Calculated properties

Compound & Symmetry & System & Theory & Result & lab value \\
\hline
2H delafossite copper(I) aluminate & - & - & SCAN & computed smallest direct gap 2.821 eV & - \\
strontium zincate & #62 & - & SevenNet-0+D3(BJ) (machine-learned potential) & energy of formation -2.21 eV per atom & - \\
HfNi2Si2 & I4/mmm & at 5 GPa & GGA-PBEsol & volume 12.9 Å³ per atom & - \\
In$_2$B$_4$As$_3$Bi$_3$ & #156 & keeping the In$_2$B$_4$As$_3$Sb$_3$ lattice & GGA-PBEsol & lowest optical phonon at the zone centre (negative if imaginary) 18.03 cm⁻¹ & - \\
Cd2Hg2ZnSe5 & Cm & - & SG4 & volume 27.2 Å³ per atom & - \\
InAl$_2$BN$_4$ & #111 & uniaxial strain ε = +3.6% along [001] & r²SCAN & energy relative to the unstrained cell 9.250 meV/atom; uniaxial stress, positive in tension 8.575 GPa & - \\
In$_2$Sn & #12 & - & r²SCAN & lowest optical phonon at the zone centre (negative if imaginary) 22.13 cm⁻¹ & - \\
cinnabar-type mercury oxide & - & - & DFT-LDA & volume 15.4 Å³ per atom & HgO (Imm2): volume = 16.13 Å³/atom (diffraction) \\